compound	space group	case	method	computed band gap [eV]	experimental value
KNbO$_{2}$S	P4mm, tetragonal	+3% biaxial strain parallel to (001)	PBE	1.64	-
GaAl$_{2}$N$_{3}$	P3m1, trigonal	[0001] axis strained uniaxially by +2%	PBE	2.56	GaAl2N3 (alloy, P63mc): band gap = 4.87 eV (film, optical transmittance and reflectance)
CaI$_{2}$	Pnnm, orthorhombic	+1.6% strain along the [010] axis, no transverse cell relaxation	HSE06@PBE	4.63	unstrained CaI2 (P-3m1): band gap = 6.0 eV
CsCl-type CsBr	Pm-3m	at 2 GPa	GW (G₀W₀@PBE)	6.83	CsBr (Pm-3m) at ambient pressure: band gap = 7.3 eV